First-principles data

tetragonal Cd (cadmium) in I4/mmm, (001) slab, 13.1-Å-thick slab
functional: GGA-PBEsol
vacuum work function: 3.88 eV
experiment: Cd (hcp (A3), P63/mmc): work function = 3.92 eV (thermionic)

C49-titanium disilicide (001), 3.6-Å-thick slab
functional: GGA-PBEsol
vacuum work function: 4.39 eV
experiment: TiSi2 (Fddd): work function = 3.95 eV

cubic Ti$_{2}$C (dititanium carbide) in Fd-3m, (001) slab, 6.5-Å-thick slab
functional: GGA-PBE
vacuum work function: 3.80 eV

rhombohedral NbTaCN (11-20) in R3m, 6.3-Å-thick slab
functional: GGA-PBE
vacuum work function: 3.87 eV

MnP-type platinum monogermanide (010), 3.7-Å-thick slab
functional: WC
vacuum work function: 5.02 eV

hexagonal MgLi$_{5}$ (10-10) in P-62m, 18.3-Å-thick slab
functional: GGA-PBEsol
vacuum work function: 2.95 eV

vanadium dioxide(R), (100) slab, 11.3-Å-thick slab
functional: GGA-PBEsol
vacuum work function: 5.73 eV
experiment: VO2 (P21/c): work function = 4.81 eV

monoclinic W$_{3}$Ti (100) in C2/m, 8.9-Å-thick slab
functional: GGA-PBEsol
vacuum work function: 4.84 eV

trigonal Al$_{3}$Pt$_{2}$ (10-10) in P-3m1, 3.6-Å-thick slab
functional: rSCAN
vacuum work function: 4.70 eV

tetragonal AlCoRuTa (110) in P4mm, 8.8-Å-thick slab
functional: revPBE
vacuum work function: 4.46 eV

hexagonal WHfN$_{2}$ (11-20) in P-6m2, 4.4-Å-thick slab
functional: GGA-PBEsol
vacuum work function: 4.07 eV

IrO$_{2}$ (iridium oxide), slab model of the (100) surface, around 11 angstroms thick, outermost oxygen swapped out for sulfur
functional: RPBE
vacuum work function: 5.26 eV

fluorite-type PtSn2 in Fm-3m, (111) surface, 7.6 Å film
functional: GGA-PBE
vacuum work function: 4.24 eV

3R-niobium disulfide, atomically thin sheet, number of layers: 5
functional: r²SCAN+D3(BJ)
vacuum work function: 6.28 eV

Ag (silver), (111) slab, 4.7-Å-thick slab
functional: PBE+D3(BJ)
vacuum work function: 4.62 eV
experiment: work function = 4.6 eV (fcc, (111) face, 300 K, UPS secondary electron cutoff)

BaNi2P2 in I4/mmm, (100) surface, 7.9 Å film
functional: GGA-PBE
vacuum work function: 3.77 eV